First-principles data

TASK run on hexagonal LaSF in #187 finished: theoretical band gap = 2.79 eV [experiment: LaSF (P4/nmm): band gap = 2.8 eV (optical absorption edge)]
HISS+SOC run on orthorhombic zirconium vanadium carbide ZrV₂C in #63, using the NbV₂C cell parameters finished: theoretical band gap = 0.00 eV